DFT results

Sr2MgS3 (space group P-3m1) / DFT (LDA) / formation energy per atom -2.0 eV per atom
MgSc2SnN4 (space group I-42m) / hybrid DFT (HSE06) / second-order elastic constant C13 122.7 GPa / second-order elastic constant C33 179.6 GPa / second-order elastic constant C44 78.94 GPa / Poisson's ratio (Hill) 0.333 / isotropic aggregate V_P 7.076 km s⁻¹ / transverse sound velocity v_t of the polycrystalline aggregate 3.545 km s⁻¹
Cu3InSb2 (space group I4/mmm) / DFT (r2SCAN) / theoretical density 7.762 g/cm³ / mean nearest-neighbour distance 2.618 Å / cell length a 3.712 Å / c 17.05 Å / mean distance between the copper site and the 6 closest atoms 2.737 Å
Na2SrBr4 (space group C2/m) / r²SCAN+D3(BJ)-ATM / electron effective mass 0.35 mₑ
Ni4Zn3Al (space group I4/mmm), at 5 GPa / hybrid DFT (HSE06) (remark: without LO-TO splitting) / highest Γ-point phonon frequency 341 1/cm
H4NF (space group P-43m) / DFT (PBEsol) / V/N 6 Å³/atom [expt.: H4NF (P63mc): volume 10.17 Å³/atom (diffraction)]
CdBi2Te2Se2 (space group C2) / DFT (LDA) (remark: without LO-TO splitting) / highest Γ-point phonon frequency 144 1/cm
TaAsSe (space group Pbcm) / TM / density of electronic states g(E) within roughly 0.4 eV on either side of the Fermi level 0.496 states/eV per atom
Ge3Si3C2 (space group Pmm2) / DFT (r2SCAN) / cell length a 3.522 Å / b 3.561 Å / c 10.10 Å / theoretical density 4.274 g/cm³ / mean nearest-neighbour distance 2.136 Å / shortest Si–neighbor distance in the first coordination shell 2.021 Å
Pt2Ag (space group P-3m1) / AM05 / basal-plane ρλ 5.247 10⁻¹⁶ Ω m² / ρ_0λ along c 8.976 10⁻¹⁶ Ω m²
Cu2Al2Se3S (space group Pm) / DFT (PBEsol) / reciprocal of the direction-averaged inverse hole effective mass 0.817 mₑ / modulus of rigidity (Hill average) 6.64 GPa / polycrystalline Young's modulus (Hill) 17.17 GPa / maximum zone-centre phonon frequency ω_max of the modelled cell 457.9 1/cm / energy relative to the composition-weighted average of CuAlSe2 and CuAlS2 in their P42/m forms 0.352 meV atom⁻¹ / Poisson's ratio (Hill) 0.292
wurtzite AlAs, -2.4% [0001] uniaxial strain / GFN1-xTB (tight binding) / V/N 21 Å³/atom [expt.: unstrained AlAs (F-43m): volume 22.67 Å³/atom (diffraction)]
BaSrSb (space group P4/nmm) / PET-OMat-S (machine-learned potential) / bulk elastic modulus 25 GPa
IrIn6 (space group P4/mmm), -2% biaxial strain in the (001) plane / PET-OMAD-S (machine-learned potential) / elastic strain energy 6.413 meV atom⁻¹ / mean in-plane stress (negative in compression) -2.125 GPa
WRuAg2 (space group Amm2) / rev-vdW-DF2 / V/N 16 Å³/atom
Hg7S2Se2Te3 (space group C2/m) / DFT (PBEsol) / V/N 24 Å³/atom
WRu3 (space group I4/mmm) / hybrid DFT (HSE06) / bulk elastic modulus 351 GPa
Ti4TaIr3 (space group I4/mmm) / PET-OMat-S (machine-learned potential) / second-order elastic constant C44 77.47 GPa / Poisson's ratio (Hill) 0.336 / isotropic aggregate V_P 4.824 km s⁻¹ / transverse sound velocity v_t of the polycrystalline aggregate 2.399 km s⁻¹ / elastic Debye temperature θ_D 321.8 K
Zr3IrAu2Zn3 (space group P-62m) / DFT (PBEsol) / second-order elastic constant C33 146.4 GPa / second-order elastic constant C44 62.20 GPa / Poisson's ratio (Hill) 0.336 / isotropic aggregate V_P 4.377 km s⁻¹ / transverse sound velocity v_t of the polycrystalline aggregate 2.175 km s⁻¹ / elastic Debye temperature θ_D 282.2 K
A15 Nb3In, at 3 GPa / optB88-vdW / V/N 19 Å³/atom [expt.: Nb3In (Pm-3n) at ambient pressure: volume 18.64 Å³/atom (diffraction)]
Pt6Al2B (space group Fm-3m), in the Rh6Al2B lattice / TM / calculated band gap E_g 0.0 eV
AgTlTe (space group Pnma), (001) in-plane biaxial strain of -0.8% / PBE0 / calculated band gap E_g 1.6 eV
Zn3HgSe4 (space group P-43m) / SCAN0 / calculated band gap E_g 2.4 eV
MgZn3TeSe3 (space group Pm) / AM05 / V/N 25 Å³/atom
Ni2AuZn3 (space group P4/mmm) / optB88-vdW / calculated band gap E_g 0.0 eV
RbYS2 (space group R-3m) / DFT (LDA) / calculated band gap E_g 2.1 eV [expt.: RbYS2 (R-3m): band gap 4.04 eV (doped, band edge in photoluminescence excitation)]
LaAg5 (space group P6/mmm) / optB88-vdW / formation energy per atom -0.2 eV per atom
Li4AuNI2 (space group Immm) / DFT (PBEsol) / formation energy per atom -0.8 eV per atom
NbNi2Si2 (space group I4/mmm) / hybrid DFT (HSE06) / formation energy per atom -0.7 eV per atom
Si2AsN3 (space group P2_1) / DFT (PBEsol) (remark: doubtful) / electron effective mass 0.67 mₑ
ZnSiN2 (space group I-42d), (110) in-plane biaxial strain of +2% / GAM / average electronic part of the relative permittivity 4.919 / direction-averaged n(0) 2.218 [expt.: ZnSiN2 (Pna21): refractive index 2.179 (film, at 676.4 nm, in the basal plane, TE min guided mode, assumed to be n_x)]
V6CN5 (space group P-3m1) / DFT (PBEsol) / lowest optical phonon frequency at Γ (imaginary shown as negative) 108.8 1/cm